Simulation summary

Calculations on GeSb2Se4 (R3m) with DFT (PBE) (remark: doubtful: the gap is so narrow that the bands may be inverted) yield a hole effective mass (harmonic mean over directions) of 0.148 m_e.

With r2SCAN meta-GGA, we obtain for a sheet of ZrMoS4 (remark: doubtful: so small a gap may close between the k-points) a computed Eg of 0.04 eV.

With DFT (PBEsol), we obtain for SnCdSTe (P3m1) an average volume per atom of 32.2 Å³ per atom.

With GW (G₀W₀@PBE), we obtain for cubic barium titanate a computed min. direct gap of 3.210 eV. In experiments on it, the band gap is 3.41 eV (thermal gap from high-temperature equilibrium conductivity (above 600 C), conductivity minimum vs PO2).

Calculations on CuAgS2 (P2_1/c) (+0.75% biaxial strain in the (001) plane) with DFT (PBE) yield an average volume per atom of 19.9 Å³ per atom.

With vdW-DF-C09, we obtain for Co2PtNi (Cmmm) (-2.25% uniaxial strain along [001], other dimensions held) a computed Eg of 0.00 eV.

With PBE+U, we obtain for MnBi2VO6 (C2/c) a magnetic moment per atom of 0.60 μ_B/atom.

Calculations on Al7Sn (P4/mmm) (on the lattice of GaAl7) with DFT (PBEsol) yield a N(E) within ~0.2 eV of EF of 0.392 states/eV per atom.

Calculations on a sheet of Ti2S3Se with SevenNet-l3i5 (machine-learned potential) yield a formation energy from the elements of -1.25 eV per atom.

Calculations on Al3In2CuO8 (Cm) with DFT (PBE) yield an average volume per atom of 11.4 Å³ per atom.

With DFT-LDA, we obtain for GaScSe2Te (R3m) (remark: doubtful: the gap is so narrow that the bands may be crossed or inverted) a computed min. direct gap of 1.212 eV.

Calculations on a sheet of Ga3TeS2 with DFT (PBE) yield a lattice parameter a of 3.819 Å, a lattice parameter b of 19.65 Å, a mean NN distance of 2.426 Å, a thickness d from the bottommost to the topmost atom of 5.370 Å, a d_min(S–first shell) of 2.367 Å and a longest S–neighbour distance in the first coordination sphere of 2.410 Å.

Calculations on Cu3AgOS (R3m) with DFT (PBE) yield a hole effective mass (harmonic mean over directions) of 4.417 m_e, a G_Hill of 8.22 GPa, a Hill-averaged Young's modulus of 23.40 GPa, a C11 of 59.45 GPa and a C12 of 39.73 GPa.

With PBE+SOC, we obtain for CuZr (Pm-3m) a N(E) within ~0.2 eV of EF of 1.397 states/eV per atom and an average band velocity magnitude at EF of 2.950 10⁵ m/s.

Calculations on zinc-blende mercury telluride with r2SCAN meta-GGA (remark: without LO-TO splitting) yield a highest-frequency Γ mode without LO–TO splitting of 101 cm⁻¹. In experiments on HgTe (zinc blende, F-43m), the highest zone-centre phonon is 116 cm⁻¹ (film, 1.5 K, resonant Raman scattering).

With DFT (PBE), we obtain for NiWTi2Si4 (Pm) (remark: doubtful: it includes the strain energy of another functional's geometry) a formation energy from the elements of -0.38 eV per atom.

Calculations on Zn5Ni5CaSr (Cmm2) with DFT-LDA yield a formation energy from the elements of -0.24 eV per atom.

With DFT (PBEsol), we obtain for NiFe (P4/nmm) (-2% biaxial strain in the (110) plane) a computed Eg of 0.00 eV.

Calculations on barium peroxide (BaO2) (Pnma) with DFT (PBEsol) yield a computed Eg of 3.47 eV.

Calculations on magnesium hafnate (MgHfO3) (R32) with DFT (PBE) (remark: doubtful: it includes the strain energy of another functional's geometry) yield a formation energy from the elements of -3.14 eV per atom.

Calculations on Ru2NbTi (Fm-3m) with DFT-LDA yield an average band velocity magnitude at EF of 3.248 10⁵ m/s.

Calculations on GaInPSb (R3m) (-2.4% uniaxial strain along [0001]) with DFT (PBE) yield a lattice parameter a of 4.313 Å, a length of lattice vector c of 20.93 Å, a volumetric mass density of 4.982 g/cm^3, a mean NN distance of 2.576 Å, a d_min(Ga–first shell) of 2.562 Å and a longest Ga–neighbour distance in the first coordination sphere of 2.656 Å.

Calculations on NiPtSi2 (Pmn2_1) with DFT (PBEsol) yield a N(E) within ~0.2 eV of EF of 0.272 states/eV per atom.

With LAK, we obtain for AuSbSSe (R3m) an average electron effective mass of 0.25 m_e.

With DFT (PBEsol), we obtain for AlGa5N6 (P31m) (+1.5% biaxial strain in the (0001) plane) a lattice parameter a of 5.571 Å, a length of lattice vector c of 5.118 Å, a volumetric mass density of 5.549 g/cm^3, a mean NN distance of 1.936 Å, a d_min(Al–first shell) of 1.901 Å and a longest Al–neighbour distance in the first coordination sphere of 1.911 Å.

Calculations on ZnCd2Te3 (Cm) (Cm order) with DFT (PBEsol) yield a hole effective mass (harmonic mean over directions) of 0.155 m_e and a relative energy vs. Imm2 ordering of 4.638 meV/atom.

Calculations on Ni7Co2Fe2Mn (Amm2) (-3.6% biaxial strain in the (001) plane) with DFT (PBE) yield a magnetic moment per atom of 1.32 μ_B/atom.

With DFT (PBE), we obtain for GaAlCO (R3m) (at 10 GPa) a softest optical mode frequency at q = 0 (negative if unstable) of 145.0 cm⁻¹.

Calculations on ScTaSiGe (Pmc21) with DFT (PBE) (remark: doubtful: it includes the strain energy of another functional's geometry) yield a formation energy from the elements of -0.51 eV per atom.

With DFT (PBE), we obtain for SbNbTe5 (Pm) a computed Eg of 0.55 eV.

Calculations on NbTaNa2O6 (Pm) with DFT (PBEsol) yield an average volume per atom of 12.3 Å³ per atom.

With DFT (PBEsol), we obtain for lanthanum monoxide (LaO) (Fm-3m) (on the lattice of NdO) a N(E) within ~0.2 eV of EF of 0.476 states/eV per atom and an average band velocity magnitude at EF of 7.279 10⁵ m/s.